{"formula": "monoclinic LaO₈Ta₂Y", "sg": "No. 3", "xc": "DFT (r2SCAN)", "lattice constant a [Å]": 5.216, "lattice constant b [Å]": 5.604, "lattice constant c [Å]": 5.404, "density [g/cm³]": 7.595, "mean distance to the nearest neighbour [Å]": 1.993, "β of the conventional cell [°]": 96.58}
{"formula": "cubic strontium hexafluorotitanate (SrTiF₆)", "sg": "No. 225", "xc": "DFT (r2SCAN)", "lattice constant a [Å]": 8.581, "density [g/cm³]": 2.623, "mean distance to the nearest neighbour [Å]": 1.943}
{"formula": "carbon dioxide-III", "case": "P = 2 GPa", "xc": "HSE06+D3", "lattice constant a [Å]": 5.229, "lattice constant b [Å]": 4.681, "lattice constant c [Å]": 6.316, "density [g/cm³]": 1.891, "mean distance to the nearest neighbour [Å]": 1.161, "shortest distance from C to its first shell of neighbours [Å]": 1.161, "experimental value": "CO2 (cubic, Pa-3) at ambient pressure: density = 1.56 g/cm³ (194 K)"}
{"formula": "tetragonal Ga₅OsU", "sg": "No. 123", "xc": "DFT (PBEsol)", "lattice constant a [Å]": 4.325, "lattice constant c [Å]": 6.610, "density [g/cm³]": 10.43, "mean distance to the nearest neighbour [Å]": 2.649, "experimental value": "a = 4.318, c = 6.813 Å (HoGa5Co type)"}
{"formula": "rhombohedral BiF₆V", "sg": "No. 148", "xc": "hybrid DFT (HSE06)", "remark": "doubtful: two programs disagree under PBEsol", "lattice constant a [Å]": 5.736, "lattice constant c [Å]": 14.54}
{"formula": "trigonal Ga₈S₃Se₅", "sg": "No. 156", "case": "P = 1 GPa", "xc": "HSE06+D3", "lattice constant a [Å]": 3.672, "lattice constant c [Å]": 31.41, "density [g/cm³]": 4.748, "mean distance to the nearest neighbour [Å]": 2.400, "shortest distance from Ga to its first shell of neighbours [Å]": 2.350, "longest distance from Ga to its first shell of neighbours [Å]": 2.446}
{"formula": "orthorhombic cesium lead bromide", "sg": "No. 62", "xc": "hybrid DFT (HSE06)", "lattice constant a [Å]": 9.995, "lattice constant b [Å]": 4.634, "lattice constant c [Å]": 17.07, "density [g/cm³]": 4.870, "mean distance to the nearest neighbour [Å]": 3.125, "shortest distance from Pb to another atom [Å]": 2.869, "experimental value": "a = 8.258 Å (powder XRD, on the paper's own axes), density = 4.86 g/cm³ (orthorhombic)"}
{"formula": "monoclinic CdNa₆Sn₂", "sg": "No. 12", "case": "P = 2 GPa", "xc": "DFT (r2SCAN)", "lattice constant a [Å]": 9.916, "lattice constant b [Å]": 5.342, "lattice constant c [Å]": 8.958, "density [g/cm³]": 3.429, "mean distance to the nearest neighbour [Å]": 2.972, "shortest distance from Na to its first shell of neighbours [Å]": 3.073}